Simulation summary

formula  space group  system  method  remark  result  experiment
RuIr  R-3m  -  DFT (PBE)  doubtful: it includes the strain energy of another functional's geometry  formation energy 0.01 eV/atom  -
wurtzite ZnTe  P63mc  -  HSE06@PBE  -  calculated band gap 2.25 eV  ZnTe (P63mc): band gap 2.3 eV (nanostructure, micro-photoluminescence of single nanowires at room temperature)
Au3NbSe3S  R3m  niobium-site tungsten (WNb), substitution level 1/4  DFT (PBE)  doubtful  net spin moment of the cell 0.470 μB; largest spin moment on one atom 0.170 μB  -
LiCa2Tl  Fm-3m  thallium-site magnesium (MgTl), substitution level 1/8  DFT (r2SCAN)  -  density of states within about 0.4 eV of the Fermi level 0.510 states/eV per atom  -